DFT results

According to r2SCAN+rVV10, fluorite CdF₂ has a cell volume per atom of 12.9 Å³/atom. In experiments on CdF2 (Fm-3m), the volume is 13.03 Å³/atom (diffraction).

According to r2SCAN, Mo1 Sc1 Si1 (P-62m) has a cell volume per atom of 16.8 Å³/atom.

According to r2SCAN, pašavaite (Pd₃Pb₂Te₂) has a cell volume per atom of 24.5 Å³/atom. Experiment gives it a volume of 23.04 Å³/atom (diffraction).

At the r2SCAN+U level, Ca2 Co1 O9 S3 (P-1) shows a cell volume per atom of 13.2 Å³/atom.

At the HSE06 level, Cu2 S4 Sn1 Zn1 (I-4) shows a cell volume per atom of 20.2 Å³/atom. As measured, it has a volume of 20.02 Å³/atom (293 K, diffraction).

According to r2SCAN+U, Sr4SnN4 (P-1) has a cell volume per atom of 19.3 Å³/atom.

At the r2SCAN+rVV10 level, Ag1 Ga1 Mg1 Se3 (I-42d) shows a cell volume per atom of 24.9 Å³/atom.

At the LDA level, Sc7PS5 (Cmcm) shows a cell volume per atom of 17.0 Å³/atom.